First-principles data

CdCl2, nanosheet by PET-MAD-S 1.6 (machine-learned potential) (remark: without LO-TO splitting) => maximum zone-center phonon frequency (no LO-TO splitting) 228 cm⁻¹
VCoSi (Amm2) by GGA-PBEsol => a-axis length 7.264 angstrom, b-axis lattice constant 4.709 angstrom, unit-cell edge length c 8.014 angstrom, mass density 6.686 g/cc, mean NN distance 2.376 angstrom, shortest Co nearest-neighbour distance 2.228 angstrom
Mg4HfTiO8 (P2221), ε_biax = +0.8% in the (001) plane by HSE06 => theoretical band gap 5.3 eV
CdBe4S5 (R3m) by GGA-PBEsol => ε(0) 8
Mg3S2Se (I4/mmm) by GGA-PBEsol => lowest Γ-point phonon frequency excluding acoustic modes (imaginary reported as negative) 89.66 cm⁻¹
PbSn2Se3 (P-3m1) by GGA-PBEsol => theoretical band gap 0.0 eV
BaFCl (P4/nmm), with the lattice vectors of PbFCl by LDA => hole effective mass (harmonic mean over directions) 1.226 mₑ
CsCdClI2 (Pmmm), ε_biax = -1% in the (010) plane by LDA => theoretical band gap 1.4 eV
B2 VRu (Pm-3m) by PET-OMat-S (machine-learned potential) => bulk modulus B 227 GPa
CsInCl4 (R-3m) by SevenNet-l3i5 (machine-learned potential) (remark: without LO-TO splitting) => maximum zone-center phonon frequency (no LO-TO splitting) 315 cm⁻¹
Sr2NiMoSe6 (Fm-3m) by LDA => magnetization M 0.1 Bohr magnetons per atom
perovskite-type Mn4C, -3% (111) biaxial strain, out-of-plane dimension fixed by TPSS (remark: doubtful) => density of states N(E) averaged over approximately EF ± 0.2 eV 0.695 states/eV per atom, spin polarisation near the Fermi level 44.10 %, maximum site-projected spin moment 3.267 μB
PbCdH4 (P4/mmm) by SCAN (remark: doubtful: it includes the strain energy of another functional's geometry) => E_f 0.5 eV per atom
HfGeZrTiO8 (I-4) by r²SCAN => atomic volume 11 A^3/atom
gahnite (ZnAl2O4) by HSE06@PBE => theoretical minimum direct band gap 5.915 eV
Ta3TiC4 (Cmmm) by GGA-PBEsol => E_f -0.8 eV per atom
L10 TiGa by r²SCAN => density of states N(E) averaged over approximately EF ± 0.2 eV 0.617 states/eV per atom, average band velocity magnitude at EF 4.703 10⁵ m/s
1T-SnSSe by rev-vdW-DF2 => theoretical band gap 0.5 eV [measured: SnSSe (alloy, P-3m1): band gap 1.59 eV (nanostructure, diffuse reflectance)]
Ga2AlPAs2 (Imm2), +1% (001) biaxial strain, out-of-plane dimension fixed by HSE06@PBE => theoretical band gap 1.7 eV
Cu3Sn (Pmmn), at 9 GPa by GGA-PBE => atomic volume 14 A^3/atom [measured: Cu3Sn (Pmmn) at ambient pressure: volume 14.05 Å³/atom (diffraction)]
Ba2PbHfO6 (P4/mmm) by r2SCAN+rVV10 (remark: doubtful) => me* 0.32 mₑ
InPO3 (R3m) by HSE06@PBE => theoretical minimum direct band gap 2.162 eV
L12 Fe3Ge, uniaxial strain ε = -1.5% along [110] by r²SCAN => magnetization M 1.9 Bohr magnetons per atom [measured: unstrained Fe3Ge (cubic L1_2 (ε1), Pm-3m): saturation moment per atom 1.65 μB (0 K)]
Na4Ti3Cr2O12 (P1) by PBE+U => atomic volume 11 A^3/atom